Simulation summary

When Li2BeSnSe4 (space group I-4) is calculated with SG4, the mean atomic volume is 23 Å3/atom.
When tetragonal Na2ScH5 (space group P4/mmm, no. 123) is calculated with r2SCAN0, the mean atomic volume is 16 Å3/atom.
We ran AM05 on CaNiCl4 (space group I4/mcm) and found that its mean atomic volume is 22 Å3/atom.
We ran PET-OMat-S (machine-learned potential) on Hf3C2N (space group P-3m1) and found that its mean atomic volume is 12 Å3/atom.
We ran SevenNet-l3i5 (machine-learned potential) on hexagonal Mg6ZnGa2 (space group P-62m, no. 189) and found that its mean atomic volume is 20 Å3/atom.
When tetragonal ordered Ge0.5Si0.5O2 (space group P-42_1m, no. 113) (-0.8% biaxial strain in the (001) plane) is calculated with r2SCAN, the mean atomic volume is 8 Å3/atom.
When monoclinic ZrSi3C2Ge2 (space group Cm, no. 8) (at 1.5 GPa) is calculated with r2SCAN, the mean atomic volume is 15 Å3/atom.
Experimentally, unstrained CoB (Pnma) has a volume of 7.86 Å³/atom (diffraction). When CoB (space group I41/amd) (+0.5% biaxial strain in the (001) plane) is calculated with HSE06, the mean atomic volume is 8 Å3/atom.
When LaSr3Pd (space group I4mm) is calculated with PET-MAD-S 1.6 (machine-learned potential), the mean atomic volume is 43 Å3/atom.
We ran r2SCAN on cubic Pd3Cd (space group Pm-3m, no. 221) and found that its mean atomic volume is 16 Å3/atom.
We ran MACE-MPA-0 (machine-learned potential) on Cs2MnF2I4 (space group I4/mmm) and found that its mean atomic volume is 41 Å3/atom.
We ran PBEsol on trigonal RuIr (space group P-3m1, no. 164) (-1% biaxial strain in the (0001) plane) and found that its mean atomic volume is 14 Å3/atom.
We ran PBEsol on W4CuAgGa2 (space group Pm) and found that its mean atomic volume is 15 Å3/atom.
When monoclinic BiTeSe3 (space group P2_1/m, no. 11) (at 1.5 GPa) is calculated with r2SCAN, the mean atomic volume is 30 Å3/atom.
When orthorhombic SrCuO2 (-2% uniaxial strain along [010]) is calculated with MACE-MPA-0 (machine-learned potential), the mean atomic volume is 14 Å3/atom.
When triclinic Cs2SnPbSe6 (space group P1, no. 1) (+1% biaxial strain in the (001) plane) is calculated with r2SCAN, the mean atomic volume is 37 Å3/atom.
We ran PET-OMAD-S (machine-learned potential) on rhombohedral Mo2V2C3 (space group R3m, no. 160) (at 8 GPa) and found that its mean atomic volume is 10 Å3/atom.
When Pt2Ag (space group I4/mmm) is calculated with vdW-DF-cx, the mean atomic volume is 16 Å3/atom.
We ran PET-MAD-S 1.6 (machine-learned potential) on monoclinic ordered Ga0.8Al0.2Sb (space group Cm, no. 8) (-1.6% biaxial strain in the (11-20) plane) and found that its mean atomic volume is 28 Å3/atom.
We ran r2SCAN-L on orthorhombic ScNbRu (space group Pmmm, no. 47) and found that its mean atomic volume is 17 Å3/atom.
When tetragonal CoNi3Cu4 (space group I4/mmm, no. 139) (at 15 GPa) is calculated with PBEsol, the mean atomic volume is 10 Å3/atom.
Measurements on C2F6Hg2O6S2 (P-1) at ambient pressure find a volume of 15.53 Å³/atom (diffraction). We ran r2SCAN+D4 on triclinic C2F6Hg2O6S2 (space group P-1, no. 2) (at 1.5 GPa) and found that its mean atomic volume is 13 Å3/atom.
When C6H22F4N2Sn (space group P-1) is calculated with PET-MAD-S 1.6+D3(BJ) (machine-learned potential), the mean atomic volume is 8 Å3/atom.
When orthorhombic MnSn2TaO8 (space group Cmmm, no. 65) is calculated with MACE-MPA-0 (machine-learned potential), the mean atomic volume is 12 Å3/atom.
When tetragonal ZrPd5Ga (space group P4/mmm, no. 123) (+1% uniaxial strain along [001]) is calculated with r2SCAN, the mean atomic volume is 16 Å3/atom.
When Ba4SSe3 (space group R-3m) is calculated with MS-PBEl, the mean atomic volume is 37 Å3/atom.
We ran HSE12s on monoclinic Zr2CoNiSi2 (space group C2/m, no. 12) (+0.75% uniaxial strain along [100]) and found that its mean atomic volume is 15 Å3/atom.
When orthorhombic SnIn2Se2Te2 (space group Imm2, no. 44) is calculated with r2SCAN, the mean atomic volume is 29 Å3/atom.
We ran PET-OMat-S (machine-learned potential) on trigonal ordered Hf0.5Zr1.5PbAs (space group P-3m1, no. 164) (P-3m1 order with 17% unlike pairs) and found that its mean atomic volume is 23 Å3/atom.
When HfInS2 (space group R-3m) is calculated with r2SCAN, the mean atomic volume is 25 Å3/atom.
When tetragonal ordered In0.5Ga0.5Bi (space group P-4m2, no. 115) is calculated with LDA, the mean atomic volume is 33 Å3/atom.
When Ga4SiC4 (space group P63mc) is calculated with SevenNet-l3i5 (machine-learned potential), the mean atomic volume is 12 Å3/atom.